Crystal; Space group; Case; Functional; Volume [Å^3/atom]; experiment
Cs2PbBrI3; Immm; -; SevenNet-l3i5+D3(BJ) (machine-learned potential); 50.6; -
Cd3ZnTe4; Pmm2; -; WC; 32.3; -
GdOF; P4/nmm; -; SevenNet-l3i5+D3(BJ) (machine-learned potential); 12.2; -
Al₂Ti₆C; Fm3̄m; -; MACE-MPA-0 (machine-learned potential); 15.3; -
Ag₂Sr₄N; I4/mmm; -; r²SCAN; 30.8; -
Ba₂GeAl; R3m; -; PBEsol; 37.0; -
GaGe₅; P6̄m2; -; r²SCAN+SOC; 18.6; -
BN; F4̄3m; +3.6% axial strain in the [001] direction; PBEsol+D3; 6.0; unstrained BN (F-43m): volume = 5.91 Å³/atom (diffraction)
Sn₂AlNaO₆; R3; -; SCAN; 11.1; -
InTi₂N; P6₃/mmc; -; MACE-MPA-0 (machine-learned potential); 14.6; -
PbGe₆Si; P3m1; -; PET-MAD-S 1.6 (machine-learned potential); 24.8; -
WSe2O; P4/mmm; -; r²SCAN; 23.0; -